Calculated properties

- CuAg3Br8 in R-3m: GFN1-xTB (tight binding) atomic volume 25.6 Å³ per atom
- SrKCO3F in P-6m2, -1% (0001) biaxial strain: DFT (PBEsol) atomic volume 15.7 Å³ per atom [experiment: unstrained SrKCO3F (P-6m2): volume = 16.07 Å³/atom (293 K, diffraction)]
- PbZr2P in P6_3/mmc: DFT (PBEsol) atomic volume 21.2 Å³ per atom
- Sn2Zr2S7Se in P3m1: rVV10 atomic volume 23.8 Å³ per atom
- AlSnMg6 in P4/mmm, +0.5% (100) biaxial strain: DFT (r2SCAN) atomic volume 21.4 Å³ per atom
- FePtPd2 in P3m1: EAM (force field) atomic volume 13.8 Å³ per atom
- Sb2STe2 in P2/m, uniaxial strain ∥ [010]: +1%: r²SCAN+rVV10 atomic volume 30.3 Å³ per atom
- WMnPb2O6 in C2/m: DFT (PBEsol) atomic volume 12.9 Å³ per atom
- Cu4Zn2SnGeSe8 in C2, at 1 GPa: DFT (r2SCAN) atomic volume 22.1 Å³ per atom
- Al5Ni2Co2Ru in R3m: DFT (PBEsol) atomic volume 11.9 Å³ per atom
- In4Ag3Ni5 in P3m1, uniaxial strain ∥ [11-20]: +3%: MACE-MPA-0 (machine-learned potential) atomic volume 16.0 Å³ per atom
- InKS2 in C2: DFT (r2SCAN) atomic volume 35.0 Å³ per atom [experiment: InKS2 (C2/c): volume = 27.91 Å³/atom (diffraction)]